First-principles data

Compound  Symmetry  System  lab value  Functional  Remark  Result
TaNbS3Se  P3m1  +0.8% biaxial strain in the (0001) plane  -  PBEsol  -  density of states within about 0.2 eV of the Fermi energy 0.838 states/eV per atom
wurtzite InN  -  -  band gap 0.7 eV (300 K, direct)  HSEsol  -  computed energy gap 0.68 eV
TiSiC2  #156  -  -  r2SCAN  doubtful  effective mass of electrons 0.84 m₀
HfWO4  #7  -  -  PBEsol  -  volume per atom 10.8 Å3/atom
ordered Si0.5Ge2.5N4  #6  -  -  HSE06  -  computed lowest direct bandgap 3.664 eV
ScAlO3  #155  -  -  rSCAN  -  computed lowest direct bandgap 5.034 eV
In2NAs  #31  +1.2% biaxial strain parallel to (001)  -  MACE-MPA-0 (machine-learned potential)  -  volume per atom 22.0 Å3/atom
YScInN3  #44  -  -  PBEsol0  -  computed energy gap 2.93 eV
Li3Hg  #225  -  -  MS2  -  density of states within about 0.2 eV of the Fermi energy 0.404 states/eV per atom; avg. Fermi velocity v_F 8.172 10⁵ m/s
NaNbO3  #160  -0.75% biaxial strain parallel to (0001)  unstrained NaNbO3 (Pbcm): smallest direct gap 4.45 eV (295 K, spectroscopic ellipsometry)  GW (G₀W₀@PBE)  -  computed lowest direct bandgap 4.858 eV
wurtzite MgTe  -  -3% biaxial strain parallel to (0001)  unstrained MgTe (β, wurtzite, P63mc): band gap 3.49 eV (direct)  HSE06@PBE  -  computed energy gap 3.23 eV
h-BN  -  ε_[1-100] = +0.75%, uniaxial  unstrained BN (hexagonal, P63/mmc): band gap 6.4 eV (approximate)  PBE0@PBE  -  computed energy gap 5.53 eV